(20-1) SnSc4O surface [C2/c] by DFT (r2SCAN) → vacuum work function 3.8 eV
Y2Ba2O5 [Pbam] by DFT (r2SCAN) → electron DOS mass 0.95 mₑ, valence-band DOS effective mass 10.03 mₑ, smallest vertical gap to the next band up among states near the conduction band edge 0.36 eV, electron effective mass in the lightest direction 0.78 mₑ, maximum directional electron effective mass 1.47 mₑ, absolute CBM offset between spin channels 0.00 eV
(102) CdAgY2 surface [P4/mmm] by DFT (r2SCAN) → surface energy γ 1.1 J/m2
lead(II) sulfide [Cmcm], carbon in an interstitial position by the study of a defect (r²SCAN+rVV10, against HSE06's band edges) → defect formation energy (DFE) with E_F at the center of the band gap, under defect-favoring growth conditions 3.69 eV, interstitial formation energy at mid-gap (elemental reference) 3.69 eV
(100) UCs2F7 surface [P2_1/c] by the study of adsorption in HSE06 (starting from r²SCAN+rVV10's structures) → HSE06 adsorption energy of CO -0.04 eV
Na6MgZr3Si2O24P4 [P1] by r²SCAN+rVV10 → volume per atom 13 A^3/atom
Al5CoMn [P4/mmm] by DFT (r2SCAN) (remark: the magnetic order is undecided) → total magnetic moment per atom 0.5 μB per atom
TiY2N3 [Immm] by DFT (PBEsol) → modulus of elasticity in shear 143 GPa, tensile modulus 345 GPa
(211) InAc2Te surface [Fm-3m] by DFT (r2SCAN) → vacuum work function 2.9 eV
NbTa31Li32O64 [P-6m2] by DFT (r2SCAN) → D_calc 9.51 g/cm³, signed distance to the hull of all other phases (positive above) 0 meV per atom, cohesive energy 6.38 eV per atom
(10-10) Bi2AuZr6 surface [P-62m] by DFT (r2SCAN) → surface energy γ 1.5 J/m2
orthorhombic germanium monosulfide by hybrid DFT (HSE06) → theoretical smallest direct band-gap energy E_g,dir 1.71 eV, theoretical E_gap with SO coupling 1.71 eV; vs lab value: smallest direct gap 1.6 eV (single crystal, room-temperature absorption), band gap 1.8 eV (orthorhombic)
TiCu3 [P4/nmm] by DFT (r2SCAN) → B_0 149 GPa
ScPd2Ga [Fm-3m], (110) surface by RPBE → energy of carbon adsorption with the revised Perdew–Burke–Ernzerhof (RPBE) functional 2.473 eV, RPBE-calculated adsorption energy E_ads for CH3 0.94 eV, ΔE_C* − ΔE_CH3* from RPBE 1.53 eV
GaYSe3 [Cmc2_1] by rev-vdW-DF2 → volume per atom 28 A^3/atom
MgZnTi2O6 [R3] by derived from HSE06, and from the study of self-trapping (r²SCAN, with the carrier's self-interaction removed), with any spin-orbit correction → theoretical bandgap with any SOC correction, minus the depth of the electron polaron level 3.53 eV
BiTl3Te [P2_1/m] by r²SCAN+rVV10 → E_f -0.2 eV per atom
Nb4SrO6 [P4/mmm] by DFT (PBEsol) → total magnetic moment per atom 0.0 μB per atom
GaNaTe2 [I4/mcm] by DD-r²SCANH with spin-orbit coupling → E_g^dir − E_g (DD-r2SCANH) 0.27 eV
(21-30) Al4GeC4 surface [P6_3mc] by DFT (r2SCAN) → surface energy γ 2.0 J/m2
(111) Zr2ScSi2 surface [P4/mbm] by r²SCAN+rVV10 → vacuum work function 4.1 eV
CdCuLaP2 [P3m1] by DFT (r2SCAN) → E_f -0.8 eV per atom
Zr3Si [P4_2/n] by DFT (r2SCAN) → formation energy of the most stable exchange antisite pair 2.98 eV
Nb2SrO4 [Pbcm] by the study of doping limits (r²SCAN, against HSE06's band edges) → n-type Fermi-level pinning position below the conduction band edge 0.35 eV, p-type pinning level E_pin − E_VBM -1.84 eV